## scandium vanadate (space group Cmcm)
LDA results
average electron effective mass: 1.02 mₑ

## Cl1 Li2 Na1 Se1 (space group I4mm)
SCAN+rVV10 results
hole effective mass (harmonic mean over directions): 1.049 mₑ

## Pb1 Rh10 Sn1 (space group C2/m)
r²SCAN results
mean bond length at the Sn site for 12-fold coordination: 2.782 angstrom
mean bond length at the Pb site for 12-fold coordination: 2.798 angstrom

## Lu2BiPO8 (space group C2)
PBEsol results
total (electronic + ionic) dielectric constant: 16.9

## O8 Si2 Ti1 Zr1 (space group Immm), at the lattice parameters of ZrTiGe$_{2}$O$_{8}$
LDA results
calculated energy gap: 1.25 eV

## FeC2N2S2 (space group C2/m), +1.5% uniaxial strain along [100]
PBEsol+DMFT results
remark: not the ground state
highest long-lived on-site d-electron moment in the paramagnetic (PM) phase: 3.768 μB
maximum equal-time d-shell moment: 3.808 μB

## S3 Sc4 (space group R-3m)
r2SCAN+rVV10 results
average volume per atom: 18.9 Å^3/atom

## Cu2 Pt1 (space group C2/m)
optB88-vdW results
ΔE$_{f}$: -0.12 eV atom⁻¹

## Si3 Sn1 (space group R3m)
GW (G0W0@HSE06) results
calculated energy gap: 0.83 eV

## In4 Pt1 (space group Pm-3m)
PET-OMat-S (machine-learned potential) results
bulk elastic modulus: 47 GPa

## Ag2 Cs1 O8 P2 Sc1 (space group P-3m1)
r²SCAN results
ΔE$_{f}$: -2.25 eV atom⁻¹

## Cd3HgZn3S7 (space group R3m)
r²SCAN results
cell length a: 3.994 angstrom
lattice parameter c: 69.55 angstrom
volumetric mass density: 4.968 g/cm³
mean NN distance: 2.417 angstrom

## beta-HgS (space group F-43m)
PET-MAD-S 1.6+D3(BJ) (machine-learned potential) results
average volume per atom: 25.7 Å^3/atom
experimental value: volume = 25.05 Å³/atom (diffraction)

## aluminum phosphate (space group P2$_{1}$)
r²SCAN results
wavenumber of the lowest-lying optical phonon at the Brillouin zone centre (negative if imaginary): 45.58 cm⁻¹

## Cu2 Sb2 Th1 (space group P-3m1)
HISS+SOC results
wavenumber of the lowest-lying optical phonon at the Brillouin zone centre (negative if imaginary): 64.25 cm⁻¹

## Ba2SrPbPt2O6 (space group Cm)
B3PW91 results
calculated energy gap: 2.13 eV

## HfPtAg2 (space group I4/mmm)
LAK results
D(E) averaged from about 0.2 eV below to about 0.2 eV above E$_{F}$: 0.427 states/eV per atom
⟨v$_{F}$⟩: 4.629 10⁵ m/s

## Ga1 Mo1 Nb1 Sc1 (space group P4mm), under biaxial strain of +0.5% in the (110) plane
r²SCAN results
D(E) averaged from about 0.2 eV below to about 0.2 eV above E$_{F}$: 0.648 states/eV per atom
⟨v$_{F}$⟩: 3.383 10⁵ m/s
strain energy E$_{s}$: 0.506 meV/atom
direction-averaged in-plane stress σ$_{ip}$ (positive for tension): 0.932 GPa

## C3 Ge1 Si1 (space group Cm)
GFN1-xTB (tight binding) results
average electron effective mass: 0.77 mₑ

## Mg2 Na1 P2 Rb1 (space group P4mm)
LDA results
average electron effective mass: 0.18 mₑ

## Al1 Ir2 Zn1 (space group P4/mmm)
HSE06 results
wavenumber of the lowest-lying optical phonon at the Brillouin zone centre (negative if imaginary): 114.9 cm⁻¹

## dinickel germanide (space group P-62m)
r2SCAN-L results
D(E) averaged from about 0.2 eV below to about 0.2 eV above E$_{F}$: 0.329 states/eV per atom

## Y4AsBiSb2 (space group Cmmm)
OFR2 results
average volume per atom: 28.0 Å^3/atom

## Cd1 O2 S2 Zn3 (space group C2), under biaxial strain of +2% in the (001) plane
HSE06 results
calculated energy gap: 2.06 eV

## L10 MnNi (space group P4/mmm)
WC results
calculated energy gap: 0.00 eV
experimental value: MnNi (L1_0, P4/mmm): band gap = 0 eV (a metal, no gap)

## BeCdSeTe (space group Pmm2), +1.5% uniaxial strain along [001]
HSE06 results
calculated minimum vertical band gap: 1.779 eV

## Co2 Ru1 Si2 (space group I4/mmm), under biaxial strain of +2% in the (001) plane
PET-OMat-S (machine-learned potential) results
strain energy E$_{s}$: 6.744 meV/atom
direction-averaged in-plane stress σ$_{ip}$ (positive for tension): 4.301 GPa

## Mg3GeC2N6 (space group C2/m)
r2SCAN50 results
calculated energy gap: 6.34 eV

## Co3Ni (space group Pm-3m), at 6 GPa
r2SCAN+SOC results
D(E) averaged from about 0.2 eV below to about 0.2 eV above E$_{F}$: 0.793 states/eV per atom
maximum spin magnetic moment on a single atom: 1.907 μB
magnitude of the largest atomic orbital magnetic moment: 0.070 μB

## Nb4 Ta1 W1 (space group P2/m)
TM results
calculated energy gap: 0.00 eV

## Mo5 Sb2 Ti1 (space group P-4m2), at the lattice parameters of TiV$_{5}$Sb$_{2}$
SG4 results
D(E) averaged from about 0.2 eV below to about 0.2 eV above E$_{F}$: 0.495 states/eV per atom

## Cl1 Mg1 O6 Tl1 (space group P312)
r²SCAN results
wavenumber of the lowest-lying optical phonon at the Brillouin zone centre (negative if imaginary): 58.10 cm⁻¹